DFT results

ScNbO₄ (scandium orthoniobate) in Cmmm (shear strain of +2.4% between the [100] and [001] directions) was studied in SCAN, where its calculated smallest direct gap equals 2.651 eV. When unstrained ScNbO4 (monoclinic wolframite-type, P2/c) is measured, the band gap is 4.8 eV (powder, UV-vis diffuse reflectance).
As1 Ca2 Li2 Sb1 in Pmm2 was studied in PET-MAD-S 1.6 (machine-learned potential) (remark: without LO-TO splitting), where its highest zone-center phonon equals 432 cm-1.
Within PET-OMAD-S+D3(BJ) (machine-learned potential), Cd4S3Se in P3m1 is found to have an elastic constant C44 of 12.08 GPa.
beta-quartz germanium oxide in P6₂22 was studied in PBEsol, where its volume equals 16.4 Å³/atom. In the lab, GeO2 (P42/mnm) shows a volume of 9.22 Å³/atom (diffraction).
Within LAK, Mo2RuCo in P3m1 is found to have a calculated band gap of 0.00 eV.
BaCaTi2O6 in Pm was studied in PW91, where its calculated band gap equals 2.17 eV.
O4 Rh1 Sb1 in I4₁md was studied in PBEsol, where its density of states within about 0.4 eV of the Fermi level equals 0.148 states/eV per atom.
Within SevenNet-l3i5 (machine-learned potential), HfZrO4 in I41/a is found to have a volume of 11.5 Å³/atom.
Al4 Ga1 In1 N6 in P3m1 (+1.5% isotropic strain within the (0001) plane) was studied in LDA, where its calculated smallest direct gap equals 1.540 eV.
GaSc2AlN4 in P2/m was studied in PET-OMAD-S (machine-learned potential), where its lowest optical phonon at the zone centre (negative if imaginary) equals 150.7 cm⁻¹.
Within PBEsol, alpha-germanium monotelluride in R3m is found to have a bulk modulus of 44 GPa. Measurements on it find a bulk modulus of 49.9 GPa.
Within PBEsol, YNi₂B₂C (yttrium nickel borocarbide) in I4/mmm (uniaxially strained by -2% along [001]) is found to have a volume of 10.5 Å³/atom.